Calculated properties

| crystal | symmetry | system | observed | method | remark | result |
|---|---|---|---|---|---|---|
| monoclinic Ga3AlN3As | Pm, #6 | +2.4% biaxial strain parallel to (001) | - | DFT-r2SCAN | - | longest distance from As to its first shell of neighbours 2.373 Å; strain normal to the (001) plane -1.587 % |
| InGa3P4 | Pmm2 | - | - | DFT-r2SCAN | - | lowest optical phonon at the zone centre (negative if imaginary) 75.21 cm⁻¹; mean lattice thermal conductivity at 300 K 48.73 W/(m K); mean lattice thermal conductivity at 300 K with a single isotope of each element 50.83 W/(m K) |
| trigonal MnHgS2 (manganese mercury sulfide) | P3m1, #156 | - | - | PBEsol+DMFT | - | largest lasting moment of a d shell in the paramagnet 4.574 μB; largest instantaneous moment of a d shell 4.613 μB |
| monoclinic KCuH2 (potassium copper hydride) | C2/m, #12 | - | - | DFT-HSE06 | - | lowest optical phonon at the zone centre (negative if imaginary) 56.95 cm⁻¹ |
| cubic intermetallic MgScCuZn | F-43m, #216 | - | - | vdW-DF3-opt1 | - | calculated band gap 0.00 eV |
| tetragonal SrCu2SiAs | I4mm, #107 | - | - | SG4 | - | volume 17.4 Å³/atom |
| tetragonal Cu2InGaTe4 (copper indium gallium telluride) | I-42m, #121 | +1% biaxial strain parallel to (001) | - | r²SCAN+D3(BJ)-ATM+SOC | - | volume 28.6 Å³/atom |
| trigonal KLiHgF6 (potassium lithium mercury fluoride) | P312, #149 | - | - | DFT (LDA) | - | lowest optical phonon at the zone centre (negative if imaginary) 60.60 cm⁻¹ |
| tetragonal LuBiV2O8 (lutetium bismuth vanadium oxide) | I-4, #82 | - | - | PET-OMat-S (machine-learned potential) | - | elastic constant C44 47.79 GPa; Poisson's ratio (Hill average) 0.332; longitudinal speed of sound in a polycrystal 5.498 km/s; transverse speed of sound in a polycrystal 2.757 km/s; elastic Debye temperature 398.3 K |
| hexagonal HfZr3Nb2N6 (hafnium zirconium niobium nitride) | P-6m2, #187 | - | - | SCAN+rVV10 | - | volume 11.4 Å³/atom |
| HP-Bi2O3 | - | - | Bi2O3 (P-421c): volume 16.91 Å³/atom (diffraction) | DFT-PBEsol | - | volume 15.4 Å³/atom |
| Pb2SnF8 | C2/m | - | - | DFT-r2SCAN | - | volume 16.7 Å³/atom |
| orthorhombic intermetallic Hf2ZrTa3Mn6 | Cmmm, #65 | - | - | optB88-vdW | doubtful: it includes the strain energy of another functional's geometry | formation energy -0.25 eV/atom |
| NaLaS2 | R-3m | - | - | DFT (LDA) | - | volume 23.9 Å³/atom |
| cubic intermetallic TiIrCdAl | F-43m, #216 | - | - | r²SCAN+D3(BJ)-ATM | - | hole mass (harmonic mean over directions) 0.700 m_e |
| trigonal TaMoSSe3 | P3m1, #156 | - | - | v2-sregTM | - | calculated band gap 0.00 eV |
| monoclinic KBaBO3 | C2/m, #12 | - | - | DFT-HSE06 | - | formation energy -2.54 eV/atom |
| tetragonal intermetallic W2IrCu | I4/mmm, #139 | - | - | DFT-HSE06 | - | formation energy 0.23 eV/atom |
| orthorhombic Zr2Ti3VO2 (zirconium titanium vanadium oxide) | Imm2, #44 | - | - | DFT-HSE06 | without LO-TO splitting | highest zone-center phonon 539 cm-1 |
| orthorhombic CdZn2S2Se | C222, #21 | - | - | DFT-r2SCAN | - | density 5.286 g/cm³; mean distance to the nearest neighbour 2.426 Å; lattice constant a 3.793 Å; lattice constant b 7.029 Å; lattice constant c 9.103 Å; mean distance from the Zn site to its 2 nearest neighbours 2.371 Å |
| trigonal MgTlBiCl6 (magnesium thallium bismuth chloride) | P312, #149 | +2.4% biaxial strain parallel to (11-20) | - | DFT-PBEsol | without LO-TO splitting | highest zone-center phonon 272 cm-1 |
| BaCaCdAs2 | Cmc21 | - | - | DFT-PBEsol | - | electron effective mass 0.32 m_e |
| orthorhombic LiZnP (lithium zinc phosphide) | Cmc21, #36 | - | LiZnP (F-43m): volume 16.08 Å³/atom (diffraction) | DFT-PBEsol | - | volume 14.7 Å³/atom |
| tetragonal intermetallic MgRhCu2 | P4/mmm, #123 | - | - | DFT-r2SCAN | - | lattice constant a 3.700 Å; lattice constant c 3.865 Å; density 7.981 g/cm³; mean distance to the nearest neighbour 2.616 Å; mean distance from Rh to its 12 nearest neighbours 2.656 Å |